At the PBEsol level, trigonal As2BaLaPd2 (No. 164) shows a softest optical mode frequency at q = 0 (negative if unstable) of 66.59 cm^-1, a phonon-induced electrical resistivity parallel to the basal plane at 300 K of 17.56 μΩ-cm, a phonon-limited resistivity along the c axis at 300 K of 735.0 μΩ-cm, a total EPC strength λ of 0.262 and an electron mean free path at 300 K of 11.25 nm.
According to LDA, rhombohedral AlBiF6 (No. 148) has a V/N of 13 Å3/atom.
At the PBEsol level, LaYTa2O8 (P2) (+2.4% biaxial strain in the (001) plane, other dimensions held) shows a calculated band gap of 4.0 eV.
According to r2SCAN+SOC, orthorhombic MoPtRuTa (No. 40) has a heat of formation of -0.2 eV/atom.
According to r²SCAN, cubic AuFe4Zr (No. 216) ((001) plane strained biaxially by -1.5%) has a net magnetic moment μ of 1.5 μ_B/atom.
At the LDA level, α-stannous selenide (-0.8% uniaxial strain parallel to [100]) shows a softest optical mode frequency at q = 0 (negative if unstable) of 33.91 cm^-1.
According to r²SCAN, HfTi3Ge2C6 (P3m1) (remark: doubtful) has a κL,c(300 K) of 9.908 W/(m K).
At the WC level, inverse perovskite InNTi3 (remark: doubtful: it includes the strain energy of another functional's geometry) shows a heat of formation of -1.1 eV/atom.
At the HSE03+SOC level, trigonal CaCuIrLa (No. 156) shows a calculated band gap of 0.0 eV.
At the PBEsol level, alpha-elemental boron ((0001) plane strained biaxially by +1.2%) shows a softest optical mode frequency at q = 0 (negative if unstable) of 486.0 cm^-1, a direction-averaged optical dielectric constant of 9.473, a mean long-wavelength refractive index of 3.078 and an optical anisotropy Δn (ne − no) of -0.444. As measured, unstrained B (beta-rhombohedral, R-3m) has an electronic permittivity of 8.4 (polycrystal, short-wavelength side of the 21 um absorption band). As measured, unstrained B (β-rhombohedral, R-3m) has a refractive index of 3.3 (at 500 nm).
According to r2SCAN+rVV10, orthorhombic O4PtSr2 (No. 74) has a V/N of 16 Å3/atom.
According to PBEsol, orthorhombic SrO2 (strontium dioxide) (No. 71) (remark: without LO-TO splitting) has a highest-frequency Γ mode without LO–TO splitting of 890 cm^-1. As measured, SrO2 (I4/mmm) has a highest zone-centre phonon of 865 cm⁻¹ (powder, Raman).
At the r2SCAN+rVV10 level, trigonal K2PbCl6 (potassium hexachloroplumbate(IV)) (No. 164) shows a V/N of 28 Å3/atom.
According to PBEsol, orthorhombic Ca2F6Hg (No. 71) ((001) plane strained biaxially by +1.2%) has a softest optical mode frequency at q = 0 (negative if unstable) of 89.39 cm^-1, a direction-averaged optical dielectric constant of 2.725 and a mean long-wavelength refractive index of 1.651.
At the PBEsol level, tetragonal AlAuSc2 (No. 123) shows a bulk modulus K of 94 GPa.
According to r²SCAN, cubic ordered ZrGe0.25Sn0.75 (No. 215) has a V/N of 34 Å3/atom.
At the PBEsol level, LaIrSb2 (P4/nmm) shows a calculated band gap of 0.0 eV.
At the GFN1-xTB (tight binding) level, h-boron nitride (No. 194) (+1.2% uniaxial strain parallel to [1-100]) shows an E_strain of 3.151 meV atom⁻¹ and a tension-positive uniaxial stress of 8.994 GPa.
At the PET-MAD-S 1.6 (machine-learned potential) level, monoclinic CdSnTe4Zn2 (No. 12) (remark: without LO-TO splitting) shows a highest-frequency Γ mode without LO–TO splitting of 141 cm^-1.
According to PBEsol, rhombohedral GaHf2Mn3 (No. 166) (+1% equibiaxial strain in (0001), other strain components zero) has a density of electronic states g(E) within roughly 0.2 eV on either side of the Fermi level of 1.009 states/eV per atom, an E_strain of 4.214 meV atom⁻¹ and a direction-averaged in-plane stress σip (positive for tension) of 4.620 GPa.
According to PBEsol, orthorhombic AcNaPb2SSe3 (No. 71) has a bulk modulus K of 50 GPa.
At the HSE06+BSE level, tetragonal InPO4 (indium orthophosphate) (No. 141) (in the unit cell of LuPO4) shows a n at 589 nm including e–h interaction of 1.895. Measurements on unstrained InPO4 (orthorhombic, Cmcm) find a refractive index of 1.623 (greatest principal value).
At the BEEF-vdW level, tetragonal ordered TiZn0.75Hg0.25 (No. 139) shows a net magnetic moment μ of 0.4 μ_B/atom.
At the PET-OMat-S (machine-learned potential) level, trigonal C3Hf4TaV (No. 156) shows a V/N of 15 Å3/atom.
At the r²SCAN level, Ti2In2N (R-3m) shows a heat of formation of -0.9 eV/atom.
According to HSE06, Cs2Al2P2S (C2/m) (-1% biaxial strain in the (001) plane) has a lattice constant a of 12.99 Å, a lattice constant b of 3.939 Å, a lattice constant c of 8.763 Å, a theoretical density of 3.545 g/cm³, a mean nearest-neighbour distance of 2.623 Å and a distance from cesium to the closest atom in its first coordination shell of 3.375 Å.
At the r²SCAN level, tetragonal InTa2 (No. 139) (in the unit cell of V2In) shows a mean nearest-neighbour distance of 2.693 Å and an average of the 4 shortest interatomic distances from the Ta site of 2.641 Å.
At the r²SCAN level, Ti3ReNi2 (P4/mmm) (+3% uniaxial strain along [100]) (remark: without LO-TO splitting) shows a highest-frequency Γ mode without LO–TO splitting of 318 cm^-1.
According to HSE06, orthorhombic Al6Ga3Hf2Zr (No. 69) has a longitudinal wave velocity of the polycrystalline aggregate of 5.973 km/s, a polycrystalline transverse sound velocity of 3.735 km/s and a θD^el of 473.7 K.
According to MACE-MPA-0 (machine-learned potential), Zr2Al3Ge (Pmm2) has a V/N of 18 Å3/atom.
At the r²SCAN level, tetragonal S4Sc2Sr (No. 97) (in the unit cell of SrAl2S4) (remark: without LO-TO splitting) shows a highest-frequency Γ mode without LO–TO splitting of 473 cm^-1.
At the r²SCAN level, AgBaIrH6 (F-43m) shows a hole effective mass mh* harmonically averaged over directions of 1.298 mₑ.